Calculated properties

formula  symmetry  system  functional  volume [Å³/atom]  experiment
4H-SiC  -  -3% biaxial strain parallel to (0001)  MEAM (force field)  10  unstrained SiC (R3m): volume 10.33 Å³/atom (diffraction)
Pb2GaSbO6  P4/mmm  -  PBEsol  13  -
HfZr5N6  P-6m2  -  PET-OMat-S (machine-learned potential)  12  -
Ta2W3  Fmmm  under uniaxial strain of +2% in the [100] direction  EAM (force field)  17  -
WGeSi  I4mm  P = 3 GPa  PBEsol  14  -
Li4Co3NiO8  R-3m  -  PBEsol  8  -
In2GaAlO6  R3  +1% uniaxial strain along [0001]  PBEsol  11  -
L12 TaCo3  -  -  PW91  12  volume 12.36 Å³/atom (diffraction)